Computed values

Calculations on CaPtSiN (P4/nmm, tetragonal) with PBEsol (remark: without LO-TO splitting) yield a highest optical phonon frequency at Γ of 996 1/cm.
Calculations on stannite-type Ag2ZnSnS4 with LDA (remark: doubtful: the gap is so narrow that the bands may be crossed or inverted) yield a computed band gap of 0.1 eV.
With PBEsol, we obtain for Re6AlGe (Pm-3, cubic) (remark: without LO-TO splitting) a highest optical phonon frequency at Γ of 345 1/cm.
With PBEsol, we obtain for TlBr2I (P63/mmc, hexagonal) (remark: without LO-TO splitting) a highest optical phonon frequency at Γ of 205 1/cm.
Calculations on InAl4As2P3 (R3m) with r²SCAN yield a volume per atom of 22 A^3/atom.
Calculations on Al5N2AsSb2 (Cm, monoclinic) with PBEsol yield a formation energy of -0.4 eV/atom.
Calculations on HfS2 (R-3m, rhombohedral) (under uniaxial strain of -0.5% in the [0001] direction) with SevenNet-l3i5+D3(BJ) (machine-learned potential) yield an E(ε) − E(0) of 0.094 meV per atom and an applied uniaxial stress (σ > 0 for tension) of -0.265 GPa.
With HSE06, we obtain for NbAl2 (P6/mmm, hexagonal) a volume per atom of 16 A^3/atom.
Calculations on SrYF5 (P-1, triclinic) with PET-MAD-S 1.6 (machine-learned potential) yield a volume per atom of 17 A^3/atom.
Calculations on TiNb4 (C2/m, monoclinic) with r²SCAN (remark: without LO-TO splitting) yield a highest optical phonon frequency at Γ of 187 1/cm.
With PBEsol, we obtain for Sb3AlNAs3 (Cm) (-1.5% biaxial strain in the (001) plane) a lowest optical phonon frequency at Γ (imaginary shown as negative) of 25.57 1/cm.
Calculations on 6H-ZnS (P63mc, hexagonal) with AM05 yield a volume per atom of 19 A^3/atom. When ZnS (8-layer polytype, P63mc) is measured, the volume is 19.71 Å³/atom (diffraction).
With PBEsol, we obtain for Pt8NiAg (P2/m, monoclinic) a density of states N(E) averaged over approximately E_F ± 0.4 eV of 1.368 states/eV per atom, a DOS spin polarization near E_F of -11.22 %, a VRH shear modulus G of 73.52 GPa, a Young's modulus (Voigt–Reuss–Hill average) of 201.5 GPa, a Γ-point frequency of the computational cell's topmost phonon branch of 227.2 1/cm and a largest single-site spin moment (m_max) of 0.681 Bohr magnetons.
With PBEsol, we obtain for ordered Sc0.2In0.6Ga0.2N (R3m, rhombohedral) an electron band mass of 0.09 m_e.
Calculations on α-VIr (Cmmm) (-0.5% uniaxial strain along [100]) with r²SCAN (remark: without LO-TO splitting) yield a highest optical phonon frequency at Γ of 353 1/cm.
With LDA, we obtain for ZrIrSb (F-43m, cubic) a harmonic mean of the directional hole effective masses of 0.367 m_e.